Computed values

With HSE, we obtain for double perovskite NaLa2OsO6 a calculated E_g^dir of 2.58 eV.
With HSE, we obtain for C5H6CdCl3N3O2 (space group C2/c, #15) a calculated E_g^dir of 3.37 eV and a calculated E_g^SOC of 3.37 eV.
Calculations on Ra3Am2O7 (space group I4/mmm, #139) with HSE yield a calculated E_g^dir of 1.83 eV.
Calculations on RbZnPuF6 (space group Imma, #74) with HSE yield a calculated E_g^dir of 3.93 eV.
With r2SCAN+U, we obtain for NiTiO3 (space group R3c) a calculated E_g^dir of 3.11 eV.
Calculations on MgBeO2 (space group Pna2_1, #33) with GW (G0W0@r2SCAN) yield a calculated E_g^dir of 8.09 eV, a quasiparticle renormalization factor Z at the VBM of 0.81 and a QP weight at the CBM of 0.86.
Calculations on KPdPS4 (space group P4_2/mnm, #136) with HSE yield a calculated E_g^dir of 2.64 eV and a calculated E_g^SOC of 2.63 eV.
With HSE, we obtain for TlPbBr2Cl (space group Cmcm, #63) a calculated E_g^dir of 3.51 eV, a calculated E_g^SOC of 2.83 eV and a calculated minimum direct band gap with spin-orbit coupling of 2.83 eV.
With HSE, we obtain for Ge2VO6 (space group C2/c, #15) a calculated E_g^dir of 2.89 eV.
Calculations on RaGe6N8 (space group Imm2, #44) with HSE yield a calculated E_g^dir of 4.60 eV, a calculated E_g^SOC of 4.21 eV and a calculated minimum direct band gap with spin-orbit coupling of 4.60 eV.
With HSE, we obtain for Na2UTiS4 (space group P2/m, #10) a calculated E_g^dir of 1.20 eV.
With r2SCAN+rVV10, we obtain for Ag2CdCl4 (space group I-42m, #121) a calculated E_g^dir of 2.15 eV.
Calculations on Y3Re2O10 (space group C2/m) with HSE yield a calculated E_g^dir of 1.47 eV.
As measured, MgSiO3 (enstatite, Pbca) has a band gap of 8.8 eV (300 K, normal-incidence specular reflectance). With HSE, we obtain for clinoenstatite (MgSiO3) a calculated E_g^dir of 6.72 eV and a calculated E_g^SOC of 6.72 eV.
With HSE, we obtain for BeSeO4·4H2O (space group Cmce) a calculated E_g^dir of 6.34 eV and a calculated E_g^SOC of 6.34 eV.
Calculations on C3H5N3O5Sr (space group Ima2, #46) with HSE yield a calculated E_g^dir of 5.98 eV and a calculated E_g^SOC of 5.98 eV.
With HSE, we obtain for Li3PtRh3O8 (space group R-3m) a calculated E_g^dir of 3.29 eV, a calculated E_g^SOC of 3.33 eV and a calculated minimum direct band gap with spin-orbit coupling of 3.33 eV.
Experimentally, Bi3SbO7 (P-1) has a band gap of 2.71 eV (powder, UV-vis diffuse reflectance). With HSE, we obtain for Bi3SbO7 (space group P-1, #2) a calculated E_g^dir of 3.61 eV, a calculated E_g^SOC of 3.27 eV and a calculated minimum direct band gap with spin-orbit coupling of 3.35 eV.
With HSE, we obtain for Pb2Tb2O7 (space group Fd-3m, #227) (remark: 4f levels left out) a calculated E_g^dir of 2.29 eV, a calculated E_g^SOC of 2.25 eV and a calculated minimum direct band gap with spin-orbit coupling of 2.25 eV.
As measured, CoPS (pyrite-type derivative, tetragonal) has a band gap of 0.4 eV (298 K). With HSE, we obtain for CoPS (space group Pmn2_1, #31) a calculated E_g^dir of 1.89 eV and a calculated E_g^SOC of 1.15 eV.
Calculations on KNaAgSb (space group P2_1/m, #11) with HSE yield a calculated E_g^dir of 1.68 eV, a calculated E_g^SOC of 1.27 eV and a calculated minimum direct band gap with spin-orbit coupling of 1.52 eV.
With HSE, we obtain for KAg(NO3)2 (space group P2_1/c, #14) a calculated E_g^dir of 4.24 eV and a calculated E_g^SOC of 4.19 eV.
Calculations on CsRb2K3F6 (space group C2/m, #12) with HSE yield a calculated E_g^dir of 7.77 eV and a calculated E_g^SOC of 7.66 eV.
With HSE, we obtain for RbAg2AuS2 (space group C2/m, #12) a calculated E_g^dir of 2.97 eV, a calculated E_g^SOC of 2.28 eV and a calculated minimum direct band gap with spin-orbit coupling of 2.86 eV.
With HSE, we obtain for CoIrCl6 (space group P1, #1) a calculated E_g^dir of 0.96 eV.
Calculations on Fr2NbAt6 (space group I4/mmm, #139) with HSE yield a calculated E_g^dir of 1.14 eV.
Calculations on Sr3PbNiO6 (space group R-3c, #167) with HSE yield a calculated E_g^dir of 2.23 eV and a calculated E_g^SOC of 2.20 eV.
With HSE, we obtain for Ca2FeN2 (space group C2/m) a calculated E_g^dir of 1.65 eV.
With HSE, we obtain for KV2SbO8 (space group C2/m, #12) a calculated E_g^dir of 4.65 eV, a calculated E_g^SOC of 4.35 eV and a calculated minimum direct band gap with spin-orbit coupling of 4.65 eV.
With HSE, we obtain for Zr2NiRuBi2 (space group I-42d, #122) a calculated E_g^dir of 0.98 eV, a calculated E_g^SOC of 0.66 eV and a calculated minimum direct band gap with spin-orbit coupling of 0.94 eV.
Measurements on TiO2 (anatase, I41/amd) find a smallest direct gap of 3.98 eV (experiment quoted from earlier work). Calculations on TiO2-II (space group Pbcn, #60) with GW (G0W0@r2SCAN) yield a calculated E_g^dir of 4.30 eV, a quasiparticle renormalization factor Z at the VBM of 0.73 and a QP weight at the CBM of 0.73.
With r2SCAN+U, we obtain for NiSc2GeO6 (space group R3, #146) a calculated E_g^dir of 4.18 eV.